Simulation summary

crystal & space group & system & functional & remark & result & experimental value \\
\hline
C2FeN2Te2 & C2/m & freestanding sheet, 1 monolayer & LDA & - & electron affinity (EA) 3.51 eV & - \\
rhombohedral Sb2Se3 & R-3m & sheet, 2 layers & r²SCAN+rVV10 & - & calculated band-gap energy 0.41 eV & bulk Sb2Se3 (phase not stated): band gap 1.2 eV (direct, approximate) \\
B2 AlNi(1 1 0) surface & - & 6.1 Å thick film & PBE & - & work function φ 4.57 eV & work function 4.81 eV (CsCl structure (B2), (110) face, photoemission low-energy cutoff) \\
AsGaInSb(11-20) surface & R3m & 4.4 Å thick film & PBEsol & doubtful: it includes the strain energy of another functional's geometry & specific surface energy 0.47 J m⁻² & - \\
Ni3PtSi4 & Pm & Au-for-Ni substitution (Au_Ni) (site 2 of 3), doped with 16.7% gold & PBEsol & - & DOS near EF (about ±0.4 eV) 0.304 states/eV per atom & - \\
zinc-blende CdTe & F-43m & (110) surface, 7.0 Å film & SevenNet-l3i5+D3(BJ) (machine-learned potential) & - & specific surface energy 0.37 J m⁻² & - \\
TiSSe & P63mc & sheet, 4 layers & optB88-vdW & doubtful & work function φ 5.61 eV & - \\
FeMn2Ni(1 1 0) surface & P4/mmm & 8.0 Å thick film & PBEsol & doubtful & specific surface energy 2.31 J m⁻² & - \\